{"compound": "zinc-blende SiGe", "method": "MS2", "remark": "doubtful: it includes the strain energy of another functional's geometry", "total energy with respect to the Cm structure [meV per atom]": 4.24}
{"compound": "In₃Al₃PAs₅", "space_group": "No. 156", "system": "+3% biaxial strain in the (0001) plane, other dimensions held", "method": "DFT-LDA", "remark": "doubtful: the gap is so narrow that the bands may be inverted", "hole effective mass mh* harmonically averaged over directions [m_e]": 0.075}
{"compound": "CaTaO₃", "space_group": "No. 140", "method": "DFT-LDA", "cell volume per atom [Å3/atom]": 11.9}
{"compound": "antiperovskite Mn₃GaC", "space_group": "No. 221", "experimental value": "saturation moment per atom 0.852 μB (cubic perovskite, ferromagnetic cubic phase)", "method": "r²SCAN", "net magnetization [μB/atom]": 1.60}
{"compound": "InAlSb₂", "space_group": "No. 115", "system": "at 4 GPa", "method": "r²SCAN", "lattice parameter a [Å]": 4.399, "lattice constant c [Å]": 6.218, "ρ [g/cc]": 5.319, "average nearest-neighbour interatomic distance [Å]": 2.663, "minimum first-shell coordination distance d_min of In [Å]": 2.757, "longest In bond length in the first coordination shell [Å]": 2.757}
{"compound": "α-Bi₂Se₃", "system": "+3% biaxial strain in the (0001) plane", "experimental value": "unstrained Bi2Se3 (tetradymite, R-3m): band gap 0.27 eV (298 K)", "method": "PBE0", "calculated bandgap energy [eV]": 0.90}
{"compound": "tetragonal BaTiO₃", "system": "-0.75% biaxial strain in the (100) plane", "method": "GGA-PBEsol", "E_strain [meV per atom]": 1.134, "⟨σ∥⟩ (tension positive) [GPa]": -1.947}
{"compound": "Sc2TaBiN4", "space_group": "P-6m2", "system": "-3% uniaxial strain along [1-100]", "method": "GGA-PBE", "near-Fermi-level density of states (DOS, window half-width ≈ 0.2 eV) [states/eV per atom]": 0.276, "E_strain [meV per atom]": 11.52, "longitudinal stress in uniaxial tension (+) or compression (−) [GPa]": -10.11}
{"compound": "Cu₂Ag₄GaSi", "space_group": "No. 166", "method": "SevenNet-l3i5 (machine-learned potential)", "ΔHf [eV/atom]": 0.11}
{"compound": "Ta₃NbS₁₀", "space_group": "No. 25", "method": "GGA-PBEsol", "remark": "doubtful: it includes the strain energy of another functional's geometry", "ΔHf [eV/atom]": -0.72}
{"compound": "NbP", "space_group": "No. 187", "system": "-1.5% biaxial strain in the (0001) plane", "method": "GGA-PBEsol", "ε⊥ (normal to the (0001) plane) [%]": 1.144}
{"compound": "BiAlH₆", "space_group": "No. 225", "method": "PET-OMAD-S (machine-learned potential)", "ΔHf [eV/atom]": 0.29}
{"compound": "2H-CuInO2", "space_group": "P63/mmc", "system": "+3% uniaxial strain along [0001], other dimensions held", "experimental value": "unstrained CuInO2 (3-layer polytype, R-3m): highest zone-centre phonon 678 cm⁻¹ (powder, Raman)", "method": "PET-OMAD-S (machine-learned potential)", "remark": "without LO-TO splitting", "top zone-centre optical mode [cm-1]": 641}
{"compound": "Pb7SSe3Te3", "space_group": "Cm", "system": "+1.5% shear strain between [100] and [010]", "method": "GFN1-xTB (tight binding)", "remark": "doubtful: the cells may differ in a second way, such as a distortion that only some of them made, so their differences needn't come from the stated change", "E_strain [meV per atom]": -10.68, "shear stress τ [GPa]": 0.091}
{"compound": "Rb₂Al₂SO₃", "space_group": "No. 166", "method": "SevenNet-0 (machine-learned potential)", "Hill-averaged shear modulus GH [GPa]": 28.16, "Young's modulus E in the Hill approximation [GPa]": 73.55, "second-order elastic constant C11 [GPa]": 140.6, "second-order elastic constant C12 [GPa]": 56.95, "second-order elastic constant C13 [GPa]": 24.98, "second-order elastic constant C33 [GPa]": 94.32}
{"compound": "LiSr₃SbO₆", "space_group": "No. 167", "method": "r2SCAN+D3(BJ)", "cell volume per atom [Å3/atom]": 13.9}